- ordered TaW₀.₅Mo₂.₅ (space group I4/mmm, No. 139): GGA-PBEsol electronic DOS in a window of about ±0.2 eV centered on the Fermi energy 0.494 states/eV per atom, G_VRH 121.5 GPa, VRH-averaged elastic modulus E 316.9 GPa, elastic constant C11 421.3 GPa, elastic constant C12 221.6 GPa, elastic constant C13 166.8 GPa
- MnC₁₈N₅H₁₆O₄ (space group P1̄, No. 2), +1.5% strain applied along the [001] axis: rVV10 (remark: doubtful: the cell isn't fully relaxed) atomic volume 9.6 Å³/atom; vs lab value: unstrained MnC18N5H16O4 (P-1): volume 9.96 Å³/atom (296 K, diffraction)